Na2ZnBr4 (Pnma): calculated and measured properties

Volume. Measurements give 29.81 Å³/atom (diffraction). Calculations give 29.71 Å³/atom with r²SCANh, 28.67 Å³/atom with r²SCAN+rVV10, 31.4 Å³/atom with PET-OMat-S (machine-learned potential), 29.42 Å³/atom with GGA-PBEsol, 29.46 Å³/atom with r²SCAN and 30.82 Å³/atom with HSE.